crystal & symmetry & case & method & remark & result & measured \\
\hline
WC-type NbN & P-6m2 & Ta substituting for Nb, 25% Ta & r2SCAN+rVV10 & - & electronic density of states near the Fermi level (within about 0.4 eV) 0.085 states/eV per atom & - \\
pyrite-type RhTe$_2$ & - & - & LDA & - & electronic density of states near the Fermi level (within about 0.4 eV) 0.636 states/eV per atom & - \\
Ni$_7$Si$_4$ & P$\bar{6}$m2, hexagonal & - & PBEsol & doubtful: the average over energy may be far from the value at the Fermi level itself, and can even change the other way & electronic density of states near the Fermi level (within about 0.4 eV) 0.478 states/eV per atom & - \\
Ta$_6$O & C2/m, monoclinic & neutral nitrogen interstitial, supercell size: 28 atoms & PBEsol & - & electronic density of states near the Fermi level (within about 0.4 eV) 0.522 states/eV per atom & - \\
Ti$_2$ZrN$_3$ & I4/mmm, tetragonal & neutral nitrogen vacancy (next to 2 Ti and 4 Zr), supercell size: 30 atoms & PBE & - & electronic density of states near the Fermi level (within about 0.4 eV) 0.428 states/eV per atom & - \\
ZnAg$_6$Mg & P4/mmm, tetragonal & neutral zinc antisite on the magnesium site, supercell size: 32 atoms & LDA & - & electronic density of states near the Fermi level (within about 0.4 eV) 0.283 states/eV per atom & - \\
Ag$_4$SrAsSb & R3m, rhombohedral & silicon incorporated on the arsenic sublattice, 1/4 substitution & MS2 & - & electronic density of states near the Fermi level (within about 0.4 eV) 0.188 states/eV per atom & - \\
NiPtCd2Al8 & P2/m & neutral Cd vacancy (site 2 of 2), 24-atom cell & LDA & - & electronic density of states near the Fermi level (within about 0.4 eV) 0.370 states/eV per atom & - \\
Ti$_2$CGe MAX phase & - & vanadium incorporated on the titanium sublattice, 1/16 substitution & PBE & - & electronic density of states near the Fermi level (within about 0.4 eV) 0.449 states/eV per atom & - \\
CdPbTe$_2$ & R$\bar{3}$m, rhombohedral & neutral lead antisite on the cadmium site, supercell size: 28 atoms & PBEsol & - & electronic density of states near the Fermi level (within about 0.4 eV) 0.147 states/eV per atom & - \\
TiMoS4 & P-6m2 & P substituting for S (next to 3 Mo), 1 in 16 & GFN1-xTB (tight binding) & doubtful: it relaxed to a cell whose proportions differ from the given one's by over 8% & electronic density of states near the Fermi level (within about 0.4 eV) 0.670 states/eV per atom & - \\
ZrHfSi$_2$ & Pmn2$_1$, orthorhombic & - & PBEsol & - & electronic density of states near the Fermi level (within about 0.4 eV) 0.291 states/eV per atom & - \\
face-centered cubic Co & - & - & r²SCAN & - & electronic density of states near the Fermi level (within about 0.4 eV) 0.737 states/eV per atom; spin polarization ratio near the Fermi energy -64.75 %; maximum local spin moment 1.969 μ_B & Co (cubic close-packed (fcc), nanocrystalline, Fm-3m): ordered moment = 1.8 μB (film, 21.6 nm, for Co, 300 K, SQUID magnetometry) \\
ZnCuS$_2$ & P$\bar{4}$m2, tetragonal & neutral zinc vacancy, supercell size: 32 atoms & PBEsol & - & electronic density of states near the Fermi level (within about 0.4 eV) 0.625 states/eV per atom & - \\
NiPdSi$_2$ & Pmn2$_1$, orthorhombic & neutral silicon antisite on the nickel site, supercell size: 32 atoms & PBE & - & electronic density of states near the Fermi level (within about 0.4 eV) 0.347 states/eV per atom & - \\
NbGe$_3$ & Pm$\bar{3}$n, cubic & - & r²SCAN & - & electronic density of states near the Fermi level (within about 0.4 eV) 0.880 states/eV per atom & - \\
Cu$_2$LaSi$_2$ & I4/mmm, tetragonal & gallium incorporated on the silicon sublattice, 1/10 substitution & revPBE+D3(BJ) & - & electronic density of states near the Fermi level (within about 0.4 eV) 0.293 states/eV per atom & - \\
TaNbC2 & C2/m & - & r2SCAN+SOC & - & electronic density of states near the Fermi level (within about 0.4 eV) 0.333 states/eV per atom & - \\
Li$_3$Au & Fm$\bar{3}$m, cubic & nickel incorporated on the gold sublattice, 1/8 substitution & PW91 & - & electronic density of states near the Fermi level (within about 0.4 eV) 0.345 states/eV per atom & - \\
NbMoN2 & Pmm2 & - & PW91 & - & electronic density of states near the Fermi level (within about 0.4 eV) 0.395 states/eV per atom & - \\
TaNbN2 & P-6m2 & Hf substituting for Ta, 1 in 9 & r²SCAN & - & electronic density of states near the Fermi level (within about 0.4 eV) 0.208 states/eV per atom & - \\
PbTl & R$\bar{3}$m, rhombohedral & - & SCAN & - & electronic density of states near the Fermi level (within about 0.4 eV) 0.450 states/eV per atom & - \\
ScTiN2 & R-3m & neutral N vacancy, 28-atom cell & PBEsol & - & electronic density of states near the Fermi level (within about 0.4 eV) 0.302 states/eV per atom & - \\
In$_4$CuAg & I422, tetragonal & neutral indium vacancy, supercell size: 24 atoms & PBE & - & electronic density of states near the Fermi level (within about 0.4 eV) 0.408 states/eV per atom & - \\
Mo$_3$WC$_4$ & P6$_3$/mmc, hexagonal & oxygen incorporated on the carbon sublattice (next to 6 Mo), 1/16 substitution & r²SCAN & - & electronic density of states near the Fermi level (within about 0.4 eV) 0.289 states/eV per atom & - \\
GaTi$_2$As$_3$ & P$\bar{6}$m2, hexagonal & neutral titanium vacancy, supercell size: 24 atoms & MS2 & - & electronic density of states near the Fermi level (within about 0.4 eV) 0.481 states/eV per atom & - \\
TaSiC$_2$ & P3m1, trigonal & neutral silicon vacancy (site 4 of 4), supercell size: 48 atoms & LDA & - & electronic density of states near the Fermi level (within about 0.4 eV) 0.333 states/eV per atom & - \\
Ga$_3$PtY & I$\bar{4}$m2, tetragonal & zinc incorporated on the gallium sublattice (5-fold site), 1/15 substitution & PBEsol & - & electronic density of states near the Fermi level (within about 0.4 eV) 0.424 states/eV per atom & - \\
Cd$_3$Pd & Pm$\bar{3}$m, cubic & platinum incorporated on the palladium sublattice, 1/8 substitution & RPBE & - & electronic density of states near the Fermi level (within about 0.4 eV) 0.311 states/eV per atom & - \\
Zr$_2$S$_3$Se & P3m1, trigonal & neutral selenium antisite on the sulfur site (site 3 of 3), supercell size: 24 atoms & PBE+D3(BJ) & - & electronic density of states near the Fermi level (within about 0.4 eV) 0.229 states/eV per atom & - \\
WTaSSe$_3$ & P3m1, trigonal & - & r2SCAN+D3(BJ) & - & electronic density of states near the Fermi level (within about 0.4 eV) 0.335 states/eV per atom & - \\
fcc Cu & - & - & PBEsol & - & electronic density of states near the Fermi level (within about 0.4 eV) 0.286 states/eV per atom & - \\